r2SCAN+D4 predicts that CeRhAs [Pnma] has a V/N of 20.0 Å³ per atom. In experiments on CeRhAs (Pnma), the volume is 19.92 Å³/atom (diffraction).
DFT (PBEsol) predicts that BaCuSeF [P4/nmm] has a V/N of 19.6 Å³ per atom.
r2SCAN+D3 predicts that tetragonal BiOCl [P4/nmm] has a V/N of 18.6 Å³ per atom. In the lab, it shows a volume of 18.49 Å³/atom (293 K, diffraction).
HSEsol predicts that dysprosium gallium garnet (Ga5Dy3O12) has a V/N of 11.3 Å³ per atom. When Ga5Dy3O12 (Ia-3d) is measured, the volume is 11.65 Å³/atom (300 K, diffraction).
r2SCAN-L gives cubic perovskite CaCsCl3 [Pm-3m] a V/N of 31.1 Å³ per atom.
optB88-vdW gives CrB-type NbB a V/N of 11.5 Å³ per atom. Measurements on it find a volume of 11.39 Å³/atom (diffraction).
r2SCAN0 predicts that orthorhombic RbYTe2O6 [Pnma] has a V/N of 18.0 Å³ per atom. Experimentally, it has a volume of 17.90 Å³/atom (298 K, diffraction).
DFT (PBEsol) gives monoclinic V4Ba2Te3O18 [C2/c] a V/N of 14.9 Å³ per atom. Experiment gives V4Ba2Te3O18 (C2/c) a volume of 15.09 Å³/atom (293 K, diffraction).
revPBE+D3 predicts that orthorhombic MgB4 [Pnma] has a V/N of 8.6 Å³ per atom. In experiments on MgB4 (Pnma), the volume is 9.04 Å³/atom (diffraction).
vdW-DF-cx predicts that Magnéli phase Ti4O7 has a V/N of 10.4 Å³ per atom. Experimentally, it has a volume of 10.56 Å³/atom (diffraction).
DFT (r2SCAN) predicts that TaFe2 [P63/mmc] has a V/N of 13.5 Å³ per atom.
DFT (r2SCAN) gives tetragonal Au2Ti [I4/mmm] a V/N of 16.9 Å³ per atom. As measured, Au2Ti (I4/mmm) has a volume of 16.74 Å³/atom (diffraction).
hybrid DFT (HSE06) predicts that cubic NaClO3 has a V/N of 14.5 Å³ per atom. Measurements on it find a volume of 14.05 Å³/atom (diffraction).
r2SCAN-L predicts that orthorhombic HgCs2Se2 [Pbam] has a V/N of 41.6 Å³ per atom. Experimentally, HgCs2Se2 (Pbam) has a volume of 39.83 Å³/atom (100 K, diffraction).
B3LYP gives NaCl-type LaTe a V/N of 35.4 Å³ per atom. Experimentally, it has a volume of 32.91 Å³/atom (diffraction).
BEEF-vdW predicts that marcasite-type RuP2 [Pnnm] has a V/N of 14.8 Å³ per atom. In experiments on RuP2 (Pnnm), the volume is 14.42 Å³/atom (diffraction).
optB88-vdW gives tetragonal Fe2As [P4/nmm] a V/N of 12.8 Å³ per atom. In the lab, Fe2As (P4/nmm) shows a volume of 13.10 Å³/atom (diffraction).
rVV10 gives monoclinic Sn4Ni3 [C2/m] a V/N of 18.8 Å³ per atom. In the lab, it shows a volume of 17.86 Å³/atom (diffraction).
r2SCANh gives calcite-type FeBO3 [R-3c] a V/N of 8.9 Å³ per atom. Measurements on it find a volume of 8.95 Å³/atom (diffraction).
r2SCAN0 gives hexagonal MnCsBr3 [P6_3/mmc] a V/N of 33.4 Å³ per atom. In experiments on it, the volume is 32.76 Å³/atom (diffraction).
HSEsol gives ceria (CeO2) a V/N of 12.8 Å³ per atom. Measurements on it find a volume of 13.20 Å³/atom (diffraction).
AM05 predicts that monoclinic In2Na2GeSe6 [Cc] has a V/N of 29.7 Å³ per atom. When it is measured, the volume is 28.33 Å³/atom (293 K, diffraction).
PBE+D3 predicts that K2Mg(CO3)2 [R-3m] has a V/N of 12.2 Å³ per atom.
B3LYP gives L12 TaRh3 [Pm-3m] a V/N of 14.9 Å³ per atom. Experiment gives it a volume of 14.38 Å³/atom (diffraction).
DFT (PBEsol) predicts that hexagonal Ba4Ge3S9Cl2 [P6_3] has a V/N of 27.4 Å³ per atom. Experimentally, Ba4Ge3S9Cl2 (P63) has a volume of 27.96 Å³/atom (293 K, diffraction).
HSEsol gives pyrite CoS2 a V/N of 14.0 Å³ per atom. In the lab, CoS2 (Pa-3) shows a volume of 14.16 Å³/atom (295 K, diffraction).
B3LYP predicts that Yb2Ni12P7 [P-6] has a V/N of 12.7 Å³ per atom. In the lab, it shows a volume of 12.36 Å³/atom (diffraction).
RPBE predicts that rhombohedral LaAlO3 [R-3c] has a V/N of 11.4 Å³ per atom. In the lab, LaAlO3 (R-3c) shows a volume of 10.85 Å³/atom (diffraction).
r2SCAN+rVV10 predicts that monoclinic TlAsSe2 [P2_1/c] has a V/N of 27.4 Å³ per atom. When it is measured, the volume is 27.29 Å³/atom (293 K, diffraction).
PBE+D3 gives dimorphite (As4S3) [Pnma] a V/N of 24.7 Å³ per atom. As measured, it has a volume of 26.08 Å³/atom (diffraction).
BEEF-vdW predicts that tetragonal LuLiF4 has a V/N of 12.2 Å³ per atom.
r2SCAN+rVV10, at 300 K with vibrations gives LiI [Fm-3m] a V/N of 27.8 Å³ per atom. Measurements on it find a volume of 27.00 Å³/atom (diffraction).